Hf2ZrTiO8 in P-42m, +0.5% biaxial strain in the (001) plane by PBEsol => volume 11 Å³/atom
K3BiAs6Se12 in P-3 by HSE06 => lattice constant a 9.874 Å, lattice constant c 8.054 Å, density 4.208 g/cm³, mean distance to the nearest neighbour 2.559 Å; vs measured: a = 9.748, c = 7.652 Å (single crystal)
francium cadmium phosphide (Fr4CdP2) in R-3m by PET-MAD-S 1.6 (machine-learned potential) => lowest optical phonon at the zone centre (negative if imaginary) 23.76 cm⁻¹
V-Zn compound V7Zn in I4/mmm by PET-OMat-S (machine-learned potential) => elastic constant C44 15.60 GPa, Poisson's ratio (Hill average) 0.424, longitudinal speed of sound in a polycrystal 5.490 km/s, transverse speed of sound in a polycrystal 1.991 km/s, elastic Debye temperature 282.1 K
In4AlN4As in R3m by PBEsol => computed band gap 0.0 eV
Ni-Cu-Al compound Ni6Cu5Al in Immm, +2% uniaxial strain along [010] by PBEsol => volume 11 Å³/atom
Rh-Ni compound RhNi4 in I4/mmm, -2% biaxial strain in the (001) plane by rVV10 => net moment 0.7 μB/atom
InGa2BSb4 in R3m, at 4 GPa by r2SCAN+SOC => computed band gap 0.0 eV